TaMn (space group Pm-3m) was studied in r2SCAN (remark: without LO-TO splitting), where its highest optical phonon frequency at Γ equals 237 cm^-1.
Within PBEsol, TiPd3Zn2 intermetallic (space group P4/mmm, no. 123) (remark: without LO-TO splitting) is found to have a highest optical phonon frequency at Γ of 258 cm^-1.
CZTSe (space group I-42m, no. 121) (-2.4% uniaxial deformation along [110]) was studied in r2SCAN (remark: without LO-TO splitting), where its highest optical phonon frequency at Γ equals 232 cm^-1. In the lab, unstrained Cu2ZnSnSe4 (I-4) shows a highest zone-centre phonon of 236 cm⁻¹ (powder, Raman).
BaSrW2O8 (space group I-4m2) was studied in PET-OMAD-S (machine-learned potential) (remark: without LO-TO splitting), where its highest optical phonon frequency at Γ equals 949 cm^-1.
wurtzite aluminum nitride (-1% uniaxial deformation along [0001]) was studied in MEAM (force field) (remark: without LO-TO splitting), where its highest optical phonon frequency at Γ equals 801 cm^-1. Experiment gives AlN (F-43m) a highest zone-centre phonon of 646 cm⁻¹ (film, infrared spectroscopic ellipsometry).
Within r2SCAN, Ga4Te3Se3 (space group P1, no. 1) (at p = 6 GPa) (remark: without LO-TO splitting) is found to have a highest optical phonon frequency at Γ of 293 cm^-1.
Within PBEsol, sodium mercury indium telluride (Na3Hg2In3Te8) (space group P-4, no. 81) (remark: without LO-TO splitting) is found to have a highest optical phonon frequency at Γ of 180 cm^-1.
CsCl-type KH (space group Pm-3m) (-2.4% biaxial strain in the (001) plane) was studied in r2SCAN (remark: without LO-TO splitting), where its highest optical phonon frequency at Γ equals 484 cm^-1.